Calculated properties

HSE06@PBE gives a neutral S monovacancy in SnS2 (Fd-3m, No. 227) (24-atom cell) a calculated largest gap near E_F of 1.164 eV and a calculated HOMO-LUMO energy gap ΔE_HL of 1.164 eV. Measurements on undoped SnS2 (P-3m1) find an optical gap of 2.29 eV (300 K, piezoreflectance).

LDA gives the (110) surface of TiCo2Mn (Fm-3m) (4.0 Å film) (remark: doubtful) a spin polarisation of the electronic states near the Fermi level of 5.50 %.

rSCAN predicts that a neutral S vacancy (site 3 of 5) in Hf2Sn2S7Te (Cm) (24-atom cell, from the pure elements) (remark: doubtful: it includes the strain energy of another functional's geometry) has an E_form of 1.9 eV.

GGA-PBEsol predicts that the (10-10) face of hexagonal NiTe (6.9 Å film) has an electron work function of 4.5 eV.

GGA-PBEsol gives the (100) face of CrTaO4 (Pmn21, No. 31) (7.6 Å film) a surface energy σ of 1.4 J/m^2.

LDA gives the (11-20) face of ordered In0.25Ga0.75Sb (R3m, No. 160) (11.2 Å film) an ionisation energy of 4.6 eV.

GGA-PBE predicts that SnSi4CGe4 (Imm2, No. 44) (remark: without LO-TO splitting) has a highest phonon wavenumber at q = 0 (without LO–TO splitting) of 495 cm^-1.

GGA-PBEsol predicts that Be3Mg (P-6m2) has a c33 of 211.9 GPa and a c44 of 94.09 GPa.

PET-OMat-S+D3(BJ) (machine-learned potential) predicts that PTeAsSe2 (Cm) has a Hill-averaged shear modulus G_H of 21.80 GPa and a Hill Young's modulus E_H of 54.24 GPa.

vdW-DF-cx gives Zr on a lattice site in Hf (Cmcm, No. 63) (under +0.75% of biaxial strain in the (10-10) plane, 6.25% Zr) a density of states N(E) averaged over approximately E_F ± 0.4 eV of 0.892 states/eV per atom.

SevenNet-0+D3(BJ) (machine-learned potential) gives a sheet of SnZnSe2 (R3m) (1 layer) a ΔH_f of -0.3 eV per atom.

GGA-PBEsol predicts that a neutral native H interstitial in LiHS (Ama2, No. 40) (48-atom cell, from the pure elements) has an E_form of 1.9 eV.

GGA-PBEsol predicts that ordered Si0.5Ge2.5N4 (I-4, No. 82) (remark: doubtful) has a hole effective mass (harmonic mean over directions) of 1.408 m0.

RPBE predicts that the (010) face of ordered Zr0.5Ti0.5Si (Pmc21, No. 26) (5.2 Å film) has a calculated bandgap energy of 0.0 eV.

r²SCAN predicts that Ge substituting for Bi in Na3Bi (Fm-3m) (1 in 8) has a calculated HOMO-LUMO energy gap ΔE_HL of 0.000 eV.

HSE gives a Bi substitutional on vanadium in K2NiF4-type Sr2VO4 (1 in 5) a total spin magnetic moment of the cell of 4.999 Bohr magnetons and a maximum site-projected spin moment of 0.758 Bohr magnetons.

r²SCAN predicts that the (110) face of roquesite (CuInS2) (5.8 Å film) has an EA of 4.1 eV. Experiment gives CuInS2 (chalcopyrite, I-42d) an electron affinity of 4.04 eV.

GGA-PBEsol predicts that a neutral O monovacancy in ordered BaZr0.5Ti0.5O3 (Fm-3m, No. 225) (40-atom cell) has an average outward breathing displacement of the defect's nearest neighbours of 0.083 Å and a maximum host-atom displacement of 0.098 Å.

GGA-PBE gives a S substitutional on N (site 8 of 8) in ordered Ge0.5Si2.5N4 (Pm, No. 6) (1 in 24) a calculated largest gap near E_F of 3.139 eV and a calculated HOMO-LUMO energy gap ΔE_HL of 0.000 eV.

BLYP+D3(BJ) gives the (110) face of sphalerite-type CdSe (4.3 Å film) an EA of 3.5 eV. As measured, CdSe (wurtzite, P63mc) has an electron affinity of 4.95 eV (300 K).

GGA-PBEsol predicts that a neutral Ti monovacancy (site 1 of 5) in Hf2Ti5IrSi8 (Pm, No. 6) (32-atom cell) has an average outward breathing displacement of the defect's nearest neighbours of -0.136 Å and a maximum host-atom displacement of 0.191 Å.

GGA-PBEsol predicts that the (11-20) surface of Zn5Se2Te3 (R3m) (6.3 Å film) has a mean nearest-neighbour (NN) spacing of 2.493 Å, a distance between the top and bottom atomic planes of the slab of 4.740 Å and a shortest nearest-neighbor distance of 2.379 Å.

GGA-PBE gives the (11-20) face of ordered Cd0.25Hg0.25Zn0.5S (P3m1, No. 156) (5.9 Å film) an ionisation energy of 6.0 eV.

GGA-PBEsol predicts that the (001) face of B1 InN (16.3 Å film) has an electron work function of 4.3 eV.